DFT results

## orthorhombic MnFe₃P₄ (Pmm2, orthorhombic)
GGA-PBEsol results
volume per atom: 11.0 A^3/atom

## tetragonal Ti₅Te₄ (I4/m, tetragonal), under an applied pressure of 0.5 GPa
DFT-LDA results
N(E) within ~0.2 eV of EF: 0.702 states/eV per atom

## hexagonal CaZnGe (P6₃/mmc, hexagonal)
GGA-PBEsol results
N(E) within ~0.2 eV of EF: 0.200 states/eV per atom

## triclinic SrAs₂Se₃S (P1, triclinic), P1 ordering, 59% unlike pairs
r²SCAN results
E_rel (reference: P1 ordering, 54% unlike pairs): 21.39 meV/atom

## rhombohedral CdMn₃Se₂Te₂ (R3m, rhombohedral), under an applied pressure of 1.5 GPa
GGA-PBEsol results
remark: not the ground state
net magnetic moment μ: 1.81 Bohr magnetons per atom

## cubic InAt (Fm-3m, cubic)
r²SCAN results
calculated band gap: 1.00 eV

## monoclinic ScCrW₄ (Cm, monoclinic), under an applied pressure of 3 GPa
r²SCAN results
calculated band gap: 0.00 eV

## orthorhombic Ca₃MnN₃ (Cmcm, orthorhombic)
GGA-PBEsol results
remark: not the ground state
length of lattice vector a: 8.280 Å
b-axis lattice constant: 10.11 Å
cell length c: 4.975 Å
density: 3.464 g/cm³
avg. NN distance rNN: 2.027 Å

## orthorhombic MgCu₂O₃ (Pmmn, orthorhombic), applied [100]–[001] shear of +4.5%
r²SCAN results
calculated band gap: 0.00 eV
expt.: unstrained MgCu2O3 (Pmmn): band gap = 1.0 eV

## rhombohedral Cu₂MoI₆ (R-3, rhombohedral)
r2SCAN+rVV10 results
net magnetic moment μ: 0.23 Bohr magnetons per atom

## hexagonal CrWPt₆ (P-6m2, hexagonal)
GGA-PBEsol results
lowest ω_opt(Γ) (< 0 if imaginary): 61.13 1/cm

## Ag3CuS2 (I41/a), +0.8% biaxial strain in the (001) plane
r²SCAN results
median optical transition energy E_med: 4.129 eV
E_strained − E_unstrained: 0.182 meV/atom
⟨σ∥⟩ (tension positive): 0.269 GPa